{"compound": "1T-HfSe2", "space_group": "P-3m1", "method": "PBEsol", "computed widest gap near the Fermi level [eV]": 0.248, "computed gap between filled and empty levels [eV]": 0.248, "measured": "band gap 1.13 eV (1T octahedral layered)"}